Simulation summary

Compound, Space group, System, Functional, Remark, Result, lab value
SiP2, Pa-3, on the lattice of GeP2, HSEsol, -, computed band gap 0.0 eV, unstrained SiP2 (phase not stated): band gap = 2.0 eV
ordered Ga0.75Al0.25Se0.5S0.5, P3m1, -, HSE06+D3, -, computed band gap 2.2 eV, -
TeAsI, P3m1, -, vdW-DF3-opt1, -, volume 31 Å³/atom, -
ordered Mg0.4Cd0.6S, I-4m2, -, PBEsol+D3(BJ), -, volume 23 Å³/atom, -
CdNa2SiSe4, I-42m, -, r²SCAN, -, hole mass (harmonic mean over directions) 1.119 m_e, -
MnCuRbTe2, I-4m2, -, GGA-PBEsol, -, volume 28 Å³/atom, -
InBP2, P3m1, -, GGA-PBEsol, -, volume 18 Å³/atom, -
Sn2Co4Y2La, C2/m, -, SevenNet-l3i5 (machine-learned potential), -, volume 20 Å³/atom, -
ZnTe, P6422, ε_biax = -3.6% in the (11-20) plane, M05, -, computed band gap 1.9 eV, "unstrained ZnTe (cubic, F-43m): band gap = 2.26 eV (300 K)"
Pb2RaP2, P-3m1, -, r²SCAN, doubtful, mean electron mass 0.44 m_e, -
Sn2Ag3Ni6Pd, P-3m1, -, r²SCAN, -, density of states within about 0.4 eV of the Fermi level 0.746 states/eV per atom, -
K3SiF7, P4/mbm, -, r²SCAN, -, energy of formation -3.3 eV/atom, -
NiMn4C2As, P-6m2, ε_biax = +0.8% in the (11-20) plane, HISS, -, net moment 1.6 μB/atom, -
AlB2-type ZrB2, -, -, HSE, -, volume 10 Å³/atom, volume = 10.18 Å³/atom (diffraction)
W2Zr, P63/mmc, using the TiW2 cell parameters, SevenNet-0 (machine-learned potential), -, elastic constant C44 40.56 GPa; Poisson's ratio (Hill average) 0.423; longitudinal speed of sound in a polycrystal 4.863 km/s; transverse speed of sound in a polycrystal 1.779 km/s; elastic Debye temperature 231.9 K, -
AlNi2Hf2As, I-42d, uniaxial strain ε = +2% along [001], r2SCAN+rVV10, -, computed band gap 0.7 eV, -
Sc2B3N5, I-4m2, -, r²SCAN, -, volume 9 Å³/atom, -
AgCuLi6Fe2, Cm, using the Fe2Pd6CuAg cell parameters, LDA, -, density of states within about 0.2 eV of the Fermi level 0.502 states/eV per atom; spin polarisation near the Fermi level -23.58 %; largest spin moment on one atom 2.530 μB, -
Sr6N2BiAs, Fm-3m, -, PET-OMAD-S+D3(BJ) (machine-learned potential), -, longitudinal speed of sound in a polycrystal 4.644 km/s; transverse speed of sound in a polycrystal 2.962 km/s; elastic Debye temperature 329.5 K, -
InCuIrHf, F-43m, -, PET-OMat-S (machine-learned potential), -, bulk modulus 158 GPa, -
GaAl2As3, P3m1, -, GGA-PBEsol, -, shear modulus (Hill average) 40.68 GPa; Young's modulus (Hill average) 102.6 GPa; Poisson's ratio (Hill average) 0.261; Vickers hardness (empirical estimate) 6.142 GPa; longitudinal speed of sound in a polycrystal 5.458 km/s, -
Sc4NiPd2Zn, R-3m, -, r2SCAN+rVV10, -, energy of formation -0.7 eV/atom, -
Cd3Hg3S4Te2, P3m1, -, LDA, -, computed band gap 0.0 eV, -
Al4AuCo2, Imm2, -, vdW-DF-cx, -, density of states within about 0.2 eV of the Fermi level 0.509 states/eV per atom, -
Ag2CdBaTe2F2, P4mm, -, r²SCAN, -, volume 23 Å³/atom, -
PtNi, P2/m, -, r²SCAN, -, density of states within about 0.4 eV of the Fermi level 0.964 states/eV per atom; spin polarisation near the Fermi level -52.52 %; largest spin moment on one atom 0.916 μB, "Ni0.5Pt0.5 (alloy, Fm-3m): ordered moment = 0.28 μB (for Ni, magnetic diffuse neutron scattering)"
CoCrTa2, P4/mmm, -, r²SCAN, -, elastic constant C13 149.3 GPa; elastic constant C33 405.2 GPa; elastic constant C44 62.28 GPa; Poisson's ratio (Hill average) 0.355; longitudinal speed of sound in a polycrystal 4.985 km/s; transverse speed of sound in a polycrystal 2.366 km/s, -
MoFeY2CSi2, Cm, -, vdW-DF-cx, -, density of states within about 0.2 eV of the Fermi level 0.650 states/eV per atom, -
WTi3C2N2, R-3m, -, GFN1-xTB (tight binding), -, volume 9 Å³/atom, -
ZnCd5S3Se3, P3m1, -, r2SCAN+D3(BJ), -, mean electron mass 0.13 m_e, -
1T-PdTe2, -, ε_biax = -3% in the (10-10) plane, PET-OMat-S (machine-learned potential), -, "energy relative to the unstrained cell 13.03 meV/atom; mean in-plane stress, positive in tension -2.635 GPa", -
CoPt2Ni3Si6, P4mm, -1% uniaxial strain along [110], r²SCAN, -, volume 12 Å³/atom, -